Computed values

tetragonal Cs<sub>2</sub>PtHgBr<sub>6</sub> in I4/mmm, no. 139 by PET-OMat-S (machine-learned potential) → V/N 37.3 Å^3/atom
V3Rh in Pm-3n by DFT-r2SCAN → V/N 13.4 Å^3/atom; vs measured: volume 13.54 Å³/atom (diffraction)